formula	symmetry	case	method	result	experiment
tetragonal KNa3In2Al2	P-4m2	Tl-on-In substitution (site 2 of 2), sublattice concentration 1/8	GGA-PBEsol	DOS near EF (about ±0.4 eV) 0.227 states/eV per atom	-
rhombohedral GeS	R3m	(11-20) surface, 3.8 Å thick film	HSEsol	E_vac − E_CBM 3.75 eV	GeS (Pnma): electron affinity = 4.11 eV (photoemission ionisation energy minus band gap)
Heusler Co2MnSi	Fm-3m	(110) surface, 3.9 Å film	SevenNet-l3i5 (machine-learned potential)	surface energy γ 1.92 J m⁻²	-
monoclinic Mo3Co3Sn2Si2	Pm	-	r2SCAN+rVV10	formation enthalpy 0.00 eV atom⁻¹	-